Calculated properties

| formula | symmetry | system | functional | remark | result | experiment |
|---|---|---|---|---|---|---|
| BiSc15In32O72 | P3 | - | DFT-r2SCAN | - | formation energy -2.4 eV per atom | - |
| Ti13Co8Al9 | R3m | - | DFT-r2SCAN | the magnetic order is undecided | largest atomic moment 0.61 μB; magnetisation 0.05 T; size of the spin polarisation at Fermi level 2 % | - |
| Cu2HgSiTe2S2 | C2 | - | the study of doping limits (r2SCAN, against HSE06's band edges) | - | n-type doping limit below the conduction-band bottom 0.65 eV; p-type doping limit above the valence-band top -0.27 eV; higher doping limit 0.65 eV | - |
| 6H-BaFeO3 | P63/mmc | (10-11) surface | DFT-r2SCAN | - | surface energy 0.9 J/m² | - |
| CaAl2Ge2 | P-3m1 | - | DFT-r2SCAN | - | volume 21 Å³ per atom | volume = 21.68 Å³/atom (293 K, diffraction) |
| Ba2Ni5Ge4 | C2/m | - | r2SCAN+rVV10 | - | formation energy -0.5 eV per atom | - |
| CuGeSiP3 | Cm | - | DFT-PBEsol | - | calculated band gap 0.0 eV | - |
| V4AlGeC2 | P-6m2 | - | DFT-PBEsol | - | formation energy -0.6 eV per atom | - |
| Ba2CdSe3 | Pnma | - | DFT-r2SCAN | - | calculated band gap 2.1 eV | - |
| SrCa2O3 | P-3m1 | - | DD-RSH-CAM with spin-orbit coupling | - | calculated band gap 6.6 eV | - |
| antimony oxysulfide | P4/nmm | - | DFT-HSE06 | - | calculated least direct gap 0.47 eV | - |
| TcIr2 | Cmcm | (001) surface | DFT-r2SCAN | - | surface energy 2.8 J/m² | - |
| NaHo9Si6O26 | P3 | - | DFT-HSE06 | 4f levels left out | calculated least direct gap 6.21 eV; calculated band gap with spin-orbit coupling 6.20 eV | - |
| Hf5AlPb2 | I4/mcm | - | DFT-r2SCAN | - | density 12.87 g/cm³; energy above competing phases -29 meV/atom; cohesive energy 5.39 eV/atom; states at Fermi level 0.78 per eV per atom | - |
| Ba2GaGeP | P2_1/m | - | DFT-r2SCAN | - | shear modulus 15 GPa; Young's modulus 39 GPa | - |
| YCuGe | P6_3/mmc | (11-24) surface | DFT-r2SCAN | - | surface energy 1.4 J/m² | - |
| Sc4HfN5 | I4/mmm | (001) surface | DFT-r2SCAN | - | work function 2.5 eV | - |
| Cu11In9 | P2/m | (011) surface | DFT-r2SCAN | - | surface energy 1.1 J/m² | - |
| AgCdGaTe3 | C222_1 | (310) surface | the study of adsorption in HSE06+D4 (starting from r2SCAN+rVV10's structures) | - | adsorption energy of O by HSE06+D4 1.58 eV; adsorption energy of S by HSE06+D4 0.38 eV; adsorption energy of O less that of S by HSE06+D4 1.20 eV | - |
| Dy3U2Ru4 | C2/m | (20-3) surface | DFT-r2SCAN | - | surface energy 1.2 J/m² | - |
| KCuSn3 | I4mm | no spin | r2SCAN+rVV10 | - | shear modulus 18.5 GPa; Young's modulus 49.2 GPa | - |
| K4Zr5O12 | P-3m1 | - | DFT-HSE06 | - | formation energy -3.0 eV per atom | - |
| KRe2O4F7 | P2/c | (001) surface | r2SCAN+rVV10 | - | surface energy 0.1 J/m² | - |
| HgZn3S4 | Pmn2_1 | - | DFT-HSE06 | - | calculated band gap 2.5 eV | - |